Within AM05, hexagonal nickel nitride in P6$_{3}$22 is found to have a formation energy of -0.01 eV per atom.

Within optB88-vdW, rhombohedral PbCd$_{3}$Se$_{4}$ in R3m is found to have a formation energy of -0.55 eV per atom.

trigonal Ti$_{3}$SSe$_{5}$ in P3m1 was studied in PBE+D3(BJ), where its formation energy equals -1.18 eV per atom.

trigonal GaB$_{3}$N$_{2}$As$_{2}$ in P3m1 was studied in DFT-PBE (remark: doubtful: it includes the strain energy of another functional's geometry), where its formation energy equals 0.04 eV per atom.

monoclinic BaCaTi$_{2}$O$_{6}$ in Pm was studied in DFT-r2SCAN (remark: doubtful: it includes the strain energy of another functional's geometry), where its formation energy equals -3.39 eV per atom.

Within DFT-r2SCAN, tetragonal SrPbSn$_{2}$O$_{6}$ in P4/mmm is found to have a formation energy of -2.03 eV per atom.

Within DFT (LDA), VTiCN in P4/mmm is found to have a formation energy of -1.20 eV per atom.

trigonal CuGe$_{2}$TiO$_{5}$ in P3m1 was studied in r2SCAN+rVV10 (remark: doubtful: it includes the strain energy of another functional's geometry), where its formation energy equals -1.57 eV per atom.

rock-salt tantalum monocarbide was studied in DFT-PBEsol, where its formation energy equals -0.69 eV per atom. In experiments on it, the formation enthalpy is -35 kcal/mol (298 K).

Within SCAN, trigonal Ir$_{2}$Co$_{3}$AgAl$_{6}$ in P$\bar{3}$m1 (remark: doubtful: it includes the strain energy of another functional's geometry) is found to have a formation energy of -0.71 eV per atom.

Within DFT-PBE, orthorhombic CaPbSn$_{2}$O$_{6}$ in Amm2 is found to have a formation energy of -1.72 eV per atom.

tetragonal YHfRu$_{2}$ in P4/mmm was studied in PET-MAD-S 1.6 (machine-learned potential), where its formation energy equals -0.64 eV per atom.

monoclinic hafnia was studied in revPBE, where its formation energy equals -3.39 eV per atom. Experiment gives it a formation enthalpy of -1145 kJ/mol (298 K, Barin thermochemical tables).

Au4InGe in R3 was studied in PET-OMAD-S (machine-learned potential), where its formation energy equals -0.01 eV per atom.

orthorhombic W$_{2}$Ag in Cmmm was studied in PET-MAD-S 1.6 (machine-learned potential) (remark: doubtful: it relaxed to a cell whose proportions differ from the given one's by over 8%), where its formation energy equals 0.64 eV per atom.

Within AM05, cubic Hg$_{4}$TeO$_{7}$ in F$\bar{4}$3m is found to have a formation energy of -0.37 eV per atom.

A two-dimensional structure of Pt$_{3}$GeSe$_{4}$ was studied in LAK (remark: doubtful: it includes the strain energy of another functional's geometry), where its formation energy equals -0.02 eV per atom.

HgSiNP in P3m1 was studied in DFT-PBE, where its formation energy equals 0.16 eV per atom.

rhombohedral ordered GaP$_{0.5}$As$_{0.5}$ in R3m (R3m order with 12% unlike pairs) was studied in DFT-PBE, where its formation energy equals -0.35 eV per atom.

Within DFT (LDA), Hf3S2Se2Te2 in C2/m is found to have a formation energy of -1.27 eV per atom.

Zn2SnSiO6 in P21/c was studied in DFT (LDA) (remark: doubtful: it includes the strain energy of another functional's geometry), where its formation energy equals -2.11 eV per atom.

Within vdW-DF, hexagonal WPBr in P$\bar{6}$m2 (remark: doubtful: it includes the strain energy of another functional's geometry) is found to have a formation energy of 0.12 eV per atom.

hexagonal Y$_{3}$Fe$_{8}$Ga$_{3}$Sn in P6$_{3}$mc was studied in DFT-PBE, where its formation energy equals -0.28 eV per atom.

monoclinic Ga$_{4}$Ge$_{3}$ in C2/m was studied in LAK (remark: doubtful: it includes the strain energy of another functional's geometry), where its formation energy equals 0.31 eV per atom.

monoclinic Pt$_{3}$PdGe$_{2}$Si$_{2}$ in Pm was studied in DFT-r2SCAN, where its formation energy equals -0.55 eV per atom.

monoclinic Zr$_{4}$VCr$_{2}$N$_{7}$ in C2/m was studied in MACE-MPA-0 (machine-learned potential), where its formation energy equals -1.21 eV per atom.

Within DFT-r2SCAN, manganese aluminum boride MAB phase (remark: doubtful: it includes the strain energy of another functional's geometry) is found to have a formation energy of -0.35 eV per atom.

cubic Sr$_{4}$TiCr$_{6}$O$_{16}$ in I$\bar{4}$3m was studied in PBE+U, where its formation energy equals -2.41 eV per atom.

Within PET-OMat-S (machine-learned potential), GeSiCSn in Pmm2 is found to have a formation energy of 0.42 eV per atom.

Within DFT-PBE, rhombohedral Pb$_{2}$HfSnO$_{6}$ in R3m is found to have a formation energy of -2.00 eV per atom.

Within PET-OMat-S (machine-learned potential), ZrTiN in Pmn21 is found to have a formation energy of -1.28 eV per atom.

Within revPBE, tetragonal LiPt$_{6}$Cd in P4/mmm (remark: doubtful: it includes the strain energy of another functional's geometry) is found to have a formation energy of -0.24 eV per atom.